Simulation summary

K$_3$Rb$_2$Cl$_5$ (C2/m), under biaxial strain of +2% in the (001) plane, other dimensions fixed by DFT (PBEsol) -> electron band mass 0.38 m₀
Ni$_2$Pd$_3$CoFe$_2$ (Amm2) by PET-OMat-S (machine-learned potential) (remark: without LO-TO splitting) -> highest-frequency Γ mode without LO–TO splitting 244 1/cm
HfZrO4 (P-4m2), +3% uniaxial strain along [110], other dimensions held by HSE06@PBE -> calculated VBM–CBM gap 5.94 eV
CeCo2Ga2 (I4/mmm) by DFT (PBEsol) (remark: doubtful) -> DOS near E$_F$ (about ±0.2 eV) 1.224 states/eV per atom
PdCs$_2$F$_6$ (Fm-3m), ε_[111] = +1%, uniaxial by WC -> electron band mass 3.89 m₀
Mo2S3Te, sheet by hybrid DFT (HSE06) -> calculated VBM–CBM gap 1.92 eV
HfTiCN (P4/mmm), (100) biaxial strain, ε = -2.4% by DFT (r2SCAN) -> volume 10.7 Å3/atom
AlGa$_2$ScO$_6$ (Cm) by DFT (PBE) -> E$_{form}$ -2.44 eV/atom
GeSi3O8 (P-4m2), at 6 GPa by DFT (PBEsol) -> volume 17.5 Å3/atom
NaLiFe2F6 (Amm2) by DFT-LDA (remark: doubtful: it includes the strain energy of another functional's geometry) -> E$_{form}$ -2.61 eV/atom
B$_2$NP (P-4m2) by DFT-LDA -> E$_{form}$ -0.48 eV/atom
ZrTaSe$_4$ (P-3m1) by vdW-DF (remark: doubtful: it includes the strain energy of another functional's geometry) -> E$_{form}$ -0.93 eV/atom
Y$_2$GaBN$_4$ (P3m1) by DFT (PBEsol) -> calculated VBM–CBM gap 0.80 eV
SiGe (R-3m), -1% biaxial strain in the (0001) plane by SevenNet-l3i5 (machine-learned potential) -> lowest optical phonon frequency at Γ (imaginary shown as negative) 102.2 1/cm
InGaAlP3 (P3m1), +1% biaxial strain in the (10-10) plane by PET-OMat-S (machine-learned potential) -> volume 22.9 Å3/atom
arsenic (As) (Pm-3m) by DFT (PBE) -> volume 20.4 Å3/atom [experiment: As (R-3m): volume = 21.53 Å³/atom (diffraction)]